DFT results

CoRu5Al6 [Cmmm]; DFT-r2SCAN; energy of formation -0.7 eV per atom
Sc2VRe3 [R-3m]; DFT-r2SCAN; volume 17 Å³ per atom
Mg3Hg2Se5 [I-4m2], (001) surface; r2SCAN+rVV10 (remark: may be polar); surface energy 1.4 J/m²
BaSrZnWO6 [I-4]; DFT-r2SCAN; energy of formation -2.7 eV per atom
SrMnO2I [Cmcm]; r2SCAN+U; largest atomic moment 3.24 μB; magnetisation 0.00 T; lead of parallel spins over the best other order -41 meV per magnetic atom
Ca2GaSbO6 [R-3]; DFT-HSE06; calculated band gap 4.2 eV
Ta6S [P-1]; the RPA on formation and cohesion (on r2SCAN's orbitals); formation energy by the RPA -0.30 eV per atom; cohesive energy by the RPA 7.61 eV per atom
CaTaN2 [R-3m], compare: mixture; RPBE; volume in RPBE 12.42 Å³ per atom; formation energy in RPBE -1.028 eV per atom [measured: formation enthalpy = -643.7 kJ/mol (powder, high-temperature oxide melt drop solution calorimetry)]
GaAl3N4 [Cm], (10-1) surface plane; DFT-r2SCAN; surface energy 2.3 J/m²
Li6Ba2Mg [C2/m]; r2SCAN+rVV10; volume 31 Å³ per atom
Zr6Ru7Al16 [Fm-3m], (311) surface plane; DFT-r2SCAN; surface energy 2.0 J/m²
CuAu-ordered InAlAs2 [P-4m2]; r2SCAN+rVV10; volume 25 Å³ per atom